Computed values

With DFT-r2SCAN, we obtain for the (112) surface plane of AsMn$_{2}$Pd$_{4}$ [P$\bar{4}$m2, No. 115] a γ$_{surf}$ of 1.15 J m⁻².
Calculations on Hf$_{2}$N$_{4}$V [Pnma, No. 62] with r2SCAN+rVV10 (remark: the magnetic order is undecided) yield a net magnetic moment μ of 0.13 μ_B/atom.
With DFT-r2SCAN, we obtain for C$_{3}$Ti$_{2}$W$_{2}$ [R$\bar{3}$m, No. 166] a ρ$_{calc}$ of 10.73 g cm⁻³, an energy relative to competing phases of -4 meV per atom, an E$_{coh}$ per atom of 7.52 eV atom⁻¹ and a DOS(E$_{F}$) of 0.26 per eV per atom.
With DFT-r2SCAN, we obtain for the (11$\bar{2}$1) surface plane of Co$_{3}$W [P$\bar{6}$m2, No. 187] a workfunction of 4.11 eV.
Calculations on FeSc [I4/mcm, No. 140] with DFT-PBEsol (remark: the magnetic order is undecided) yield a maximum on-site magnetic moment of 2.07 μ_B, a μ_0M_s of 0.27 T, an absolute DOS spin polarization at E$_{F}$ of 24 % and an energetic preference for ferromagnetism over the lowest-lying alternative ordering of 3 meV per magnetic atom.
With DFT-r2SCAN, we obtain for hexagonal YPO4 [P6222] a ρ$_{calc}$ of 3.58 g cm⁻³, an energy relative to competing phases of 50 meV per atom and an E$_{coh}$ per atom of 6.40 eV atom⁻¹. Experimentally, YPO4 (xenotime, I41/amd) has a density of 4.27 g/cm³.
With r2SCAN+rVV10, we obtain for F$_{2}$Mg$_{4}$O$_{7}$Si$_{2}$ [Imm2, No. 44] a net magnetic moment μ of 0.00 μ_B/atom.
Calculations on Ni3Tl2S2 [R-3m] with derived from a Pourbaix diagram (r2SCAN, with tabulated energies of ions and oxides) yield a worst-case Pourbaix instability ΔG$_{pbx}$ normalised per nickel atom (pH = 14, E = −0.2 to 0.2 V) of 0.23 eV.
With r2SCAN+rVV10, we obtain for IrS$_{4}$Sn [Pbcm, No. 57] a formation energy per atom of -0.51 eV atom⁻¹.
Calculations on Si$_{5}$Y [R$\bar{3}$m, No. 166] with DFT-r2SCAN yield a mean atomic volume of 20.4 Å³/atom.
With HSEsol, we obtain for BiCs$_{3}$InLiSn$_{2}$ [P2$_{1}$2$_{1}$2$_{1}$, No. 19] a mean atomic volume of 44.2 Å³/atom.
Calculations on As$_{4}$Ca$_{4}$Hf [R$\bar{3}$m, No. 166] with DFT-r2SCAN yield a formation energy per atom of -1.16 eV atom⁻¹.